[DFT-r2SCAN] Ba3SrTa2O9 (P-3m1), +2% biaxial strain in the (0001) plane: lowest zone-center optical phonon frequency (negative if imaginary) = -82.78 1/cm, direction-averaged optical dielectric constant = 4.114, n_avg (long-wavelength limit, mean over directions) = 2.028, birefringence Δn (n_e − n_o) = -0.054
[MACE-MPA-0 (machine-learned potential)] orthorhombic cesium magnesium gold sulfide (CsMgAuS2) (Cmme): atomic volume = 29.2 Å³/atom
[MACE-MPA-0+D3(BJ) (machine-learned potential)] InGaSeTe (P3m1), -1.5% biaxial strain in the (0001) plane, other dimensions held: lowest zone-center optical phonon frequency (negative if imaginary) = 17.84 1/cm
[DFT-PBEsol] AgTeO3 (P21/m) (remark: without LO-TO splitting): highest Γ-point phonon frequency = 714 1/cm
[DFT-HSE06] rhombohedral bismuth scandium telluride (BiSc3Te6) (R3m): calculated E_g^dir = 1.435 eV
[DFT (LDA)] monoclinic rubidium ruthenium oxide (Rb4RuO4) (C2/m): maximum local spin moment = 1.229 Bohr magnetons
[DFT-PBEsol] monoclinic Li4SnSiS6 (Cm): static ε_r = 7.5
[DFT-HSE06] cubic niobium cobalt silicide (NbCoSi) (F-43m), ε_[111] = +3%, uniaxial: calculated energy gap = 1.56 eV
[mBEEF] tetragonal hafnium niobium tungsten oxide (HfNb2WO10) (P4mm): calculated E_g^dir = 2.054 eV
[evGW0@PBEsol] Mg2SeTe (I-42d), -0.75% biaxial strain in the (100) plane: calculated energy gap = 3.63 eV
[DFT-r2SCAN] rhombohedral Ag6N2O6SeS (R3) (remark: doubtful): harmonic mean of the directional hole effective masses = 1.924 mₑ
[DFT-PBEsol] trigonal SiGe4C (P3m1), under 3 GPa pressure: atomic volume = 18.1 Å³/atom
[CHGNet 0.3.0 (machine-learned potential)] tetragonal intermetallic Pt2AuZn3 (P4/mmm), under 3 GPa pressure (remark: doubtful: it relaxed to a cell whose proportions differ from the given one's by over 8%): lowest zone-center optical phonon frequency (negative if imaginary) = 28.15 1/cm
[DFT-r2SCAN] tetragonal intermetallic Ti2Ag (I4/mmm): N(E) within ~0.2 eV of E_F = 0.591 states/eV per atom, Fermi velocity averaged over the Fermi surface = 3.685 10⁵ m/s
[DFT-PBEsol] tetragonal Cs2TaOCl5 (I4mm): compression modulus = 11 GPa
[DFT-PBEsol] scheelite-type BaMoO4 (I41/a), +1.5% biaxial strain in the (001) plane, other dimensions held (remark: without LO-TO splitting): highest Γ-point phonon frequency = 885 1/cm [experiment: unstrained BaMoO4 (I41/a): highest zone-centre phonon = 892 cm⁻¹ (spontaneous Raman)]
[DFT-PBEsol] orthorhombic intermetallic Ti3Ru (Immm) (remark: without LO-TO splitting): highest Γ-point phonon frequency = 290 1/cm
[DFT-PBEsol] HfTiMo2N4 (P2/m): N(E) within ~0.2 eV of E_F = 0.330 states/eV per atom, Voigt–Reuss–Hill shear modulus = 210.7 GPa, Young's modulus (Voigt–Reuss–Hill average) = 519.2 GPa, Poisson's ratio ν_H in the Hill approximation = 0.232, longitudinal sound velocity v_l (polycrystalline) = 7.898 km/s, transverse wave speed c_T in a polycrystalline solid = 4.665 km/s
[DFT (LDA)] Ti3Pt2CoAl3 (P-62m): heat of formation = -0.82 eV per atom
[DFT (LDA)] trigonal Nb6CN5 (P-3m1): atomic volume = 10.7 Å³/atom
[vdW-DF3-opt2] Pb2Zn3S3Se2 (R3m): atomic volume = 25.6 Å³/atom
[v2-sregTM] hexagonal intermetallic Ta4V3 (P6/mmm): calculated energy gap = 0.00 eV
[DFT-PBEsol] tetragonal scandium bismuth gallium oxide (ScBi5Ga2O2) (I4/mmm): heat of formation = -0.40 eV per atom
[DFT (LDA)] tetragonal intermetallic BaAu2Ga2 (I4/mmm): lowest zone-center optical phonon frequency (negative if imaginary) = 60.31 1/cm
[CAM-B3LYP] rhombohedral tin zirconium iodide (SnZrI6) (R-3): atomic volume = 43.5 Å³/atom
[MACE-MPA-0 (machine-learned potential)] tetragonal Ba5Bi2OSe (P4/mmm) (remark: without LO-TO splitting): highest Γ-point phonon frequency = 158 1/cm
[DFT-r2SCAN] enargite-type Cu3PS4, biaxially strained by -0.5% in the (010) plane: calculated E_g^dir = 1.474 eV
[rVV10] orthorhombic O (Cmcm) (remark: without LO-TO splitting): highest Γ-point phonon frequency = 1488 1/cm
[TM] trigonal HfMo2SiC4 (P3m1): N(E) within ~0.2 eV of E_F = 0.356 states/eV per atom
[PET-OMAD-S (machine-learned potential)] hexagonal copper aluminum germanide (CuAl6Ge2) (P-62m): Voigt–Reuss–Hill shear modulus = 24.31 GPa, Young's modulus (Voigt–Reuss–Hill average) = 66.05 GPa, elastic constant C11 = 113.5 GPa, elastic constant C12 = 79.24 GPa, elastic constant C13 = 48.79 GPa, elastic constant C33 = 122.3 GPa
[DFT-HSE06] rutile GeO2, +2% (110) biaxial strain, out-of-plane dimension fixed: calculated E_g^dir = 3.069 eV [experiment: unstrained GeO2 (rutile, P42/mnm): band gap = 4.6 eV (single crystal, spectroscopic ellipsometry)]
[DFT-r2SCAN] tetragonal intermetallic Fe2RuZn3 (P4/mmm): elastic constant C44 = 78.34 GPa, maximum local spin moment = 2.887 Bohr magnetons